Simulation summary

trigonal ordered Hf$_{0.75}$Zr$_{0.25}$Se$_{1.25}$Te$_{0.75}$ in P3m1, same cell size and shape as Hf$_{3}$TiSe$_{5}$Te$_{3}$
functional: rev-vdW-DF2
electronic DOS in a window of about ±0.4 eV centered on the Fermi energy: 0.230 states/eV per atom

monoclinic ZnIn$_{2}$O$_{2}$Se$_{2}$ in C2
functional: hybrid DFT (HSE06)
⟨d$_{NN}$⟩ (O site, 3-fold coordination): 2.069 Å

orthorhombic Ca$_{2}$Mn$_{4}$N$_{2}$AsP in Amm2
functional: mBEEF
remark: not the ground state
electronic DOS in a window of about ±0.4 eV centered on the Fermi energy: 0.534 states/eV per atom
electron spin polarization in an energy window around E$_{F}$: -2.54 %
largest atomic spin magnetic moment: 2.367 Bohr magnetons

trigonal SrZnAsH in P3m1
functional: DFT (r2SCAN)
highest Gamma-point phonon wavenumber of the calculated cell: 1239 cm-1

rhombohedral B$_{2}$Al$_{3}$P$_{3}$Sb$_{2}$ in R3m
functional: DFT-PBEsol
remark: without LO-TO splitting
top zone-centre optical mode: 679 cm-1

Ag2 Ce1 Ga1 in Fm-3m
functional: PBEsol+D3
electronic DOS in a window of about ±0.2 eV centered on the Fermi energy: 1.773 states/eV per atom
Fermi velocity averaged over the Fermi surface: 1.570 10⁵ m/s
electron spin polarization in an energy window around E$_{F}$: 56.99 %
largest atomic spin magnetic moment: 0.422 Bohr magnetons

cubic LiCo$_{2}$Si in Fm$\bar{3}$m
functional: MACE-MPA-0 (machine-learned potential)
mean atomic volume: 10 Å^3/atom

Co2HfSi2 in I4/mmm
functional: DFT (r2SCAN)
remark: without LO-TO splitting
top zone-centre optical mode: 537 cm-1

monoclinic ordered Hf$_{0.5}$Zr$_{0.5}$O$_{2}$ in P2$_{1}$/c
functional: hybrid DFT (HSE06)
calculated direct band gap: 5.349 eV

KLi2AsBr6 in R-3
functional: DFT (r2SCAN)
a-axis length: 6.762 Å
lattice parameter c: 23.46 Å
mass density: 3.256 g/cm³
average nearest-neighbor distance ⟨d$_{NN}$⟩: 2.735 Å

LuInV2O8 in I-4m2
functional: DFT-PBEsol
minimum optical phonon frequency ω$_{min}$ at the Γ point (imaginary modes negative): 60.94 cm-1

tetragonal beryllium hydride (BeH$_{2}$) in I$\bar{4}$2d
functional: DFT-PBEsol
calculated direct band gap: 5.222 eV

tetragonal RbScO$_{2}$ in I$\bar{4}$2d, pressure: 3 GPa
functional: DFT-PBEsol
calculated direct band gap: 3.814 eV

orthorhombic ordered Cs$_{2}$AuSb$_{0.5}$P$_{0.5}$ in Amm2
functional: DFT (r2SCAN)
m$_{e}$*: 0.47 m_e

monoclinic TlAlPAs in Cc
functional: MACE-MPA-0 (machine-learned potential)
mean atomic volume: 25 Å^3/atom

monoclinic Cs$_{2}$ZrCl$_{4}$Br$_{2}$ in C2/m
functional: DFT-PBEsol
remark: doubtful
harmonic mean of the directional hole effective masses: 3.017 m_e

monoclinic K$_{2}$ThAu$_{2}$Te$_{4}$ in C2/m
functional: DFT (r2SCAN)
remark: without LO-TO splitting
top zone-centre optical mode: 149 cm-1

trigonal InSnSb in P3m1
functional: DFT (r2SCAN)
Debye temperature from elastic constants: 201.8 K

KBrF6 in R-3m
functional: DFT (r2SCAN)
remark: without LO-TO splitting
top zone-centre optical mode: 566 cm-1
measured: KBrF6 (R-3): highest zone-centre phonon = 566 cm⁻¹ (powder, Raman spectroscopy at room temperature)

tetragonal magnesium acetylide (MgC$_{2}$) in P4$_{2}$/mnm, +0.8% (110) biaxial strain
functional: DFT-PBEsol
remark: without LO-TO splitting
top zone-centre optical mode: 1951 cm-1

orthorhombic Cs$_{2}$InP in Amm2
functional: DFT-PBEsol
remark: without LO-TO splitting
top zone-centre optical mode: 250 cm-1

tetragonal ZrAlSe in P4/nmm
functional: hybrid DFT (HSE06)
electronic DOS in a window of about ±0.2 eV centered on the Fermi energy: 0.279 states/eV per atom

B2 NiMn in Pm$\bar{3}$m, [001] axis strained uniaxially by +1.5%
functional: hybrid DFT (HSE06)
calculated band gap: 0.0 eV
measured: unstrained NiMn (L1_0, P4/mmm): band gap = 0 eV (a metal, no gap)

Ga2BiAsO8 in Cmmm
functional: SevenNet-0 (machine-learned potential)
bulk modulus K: 148 GPa

trigonal ordered Cs$_{0.5}$K$_{0.5}$LiTe in P$\bar{3}$m1
functional: PET-OMAD-S (machine-learned potential)
remark: without LO-TO splitting
top zone-centre optical mode: 267 cm-1

Ga2AlN3 in P3m1, +3% uniaxial strain along [0001]
functional: DD-RSH-CAM
calculated band gap: 3.8 eV
measured: Ga2AlN3 (alloy, P63mc): band gap = 4.09 eV (film, photoluminescence peak)

rhombohedral NiZrO$_{3}$ in R$\bar{3}$, +1% (10$\bar{1}$0) biaxial strain
functional: DFT (r2SCAN)
minimum optical phonon frequency ω$_{min}$ at the Γ point (imaginary modes negative): 165.6 cm-1

tetragonal Sr$_{8}$CoIrAu$_{2}$ in I4/mmm
functional: BLYP
electronic DOS in a window of about ±0.4 eV centered on the Fermi energy: 0.851 states/eV per atom

orthorhombic tantala (Ta$_{2}$O$_{5}$) in Pmmn, [010] axis strained uniaxially by -3%
functional: PET-OMAD-S (machine-learned potential)
mean atomic volume: 14 Å^3/atom
measured: unstrained Ta2O5 (Pmmm): volume = 12.73 Å³/atom (diffraction)

tetragonal ZrNi$_{2}$Si$_{2}$ in I4/mmm
functional: hybrid DFT (HSE06)
remark: without LO-TO splitting
top zone-centre optical mode: 486 cm-1

hexagonal calcium disilicide (CaSi$_{2}$) in P6/mmm, same cell size and shape as BaSi$_{2}$
functional: DFT (r2SCAN)
remark: doubtful
Fermi velocity averaged over the Fermi surface: 7.806 10⁵ m/s

δ′-niobium nitride in P6$_{3}$/mmc
functional: PET-OMAD-S (machine-learned potential)
elastic stiffness constant C$_{44}$: 187.6 GPa
Voigt-Reuss-Hill Poisson ratio ν$_{VRH}$: 0.256
aggregate compressional wave velocity V$_{P}$: 7.848 km/s
shear sound speed (polycrystalline): 4.495 km/s
Debye temperature from elastic constants: 680.1 K
measured: NbN (hexagonal epsilon-NbN, P63/mmc): Poisson's ratio = 0.272 (ceramic, 300 K, ultrasonic interferometry), longitudinal speed of sound = 8.77 km/s (ceramic, 300 K, ultrasonic interferometry), transverse speed of sound = 4.91 km/s (ceramic, 300 K, ultrasonic interferometry), Debye temperature = 738 K (ceramic, 300 K, from elastic constants, ultrasonic interferometry)